Task: estimate the r²SCAN result for NiP3 [Im-3].
Answer: cell volume per atom 15 A^3/atom
When it is measured, the volume is 14.92 Å³/atom (diffraction).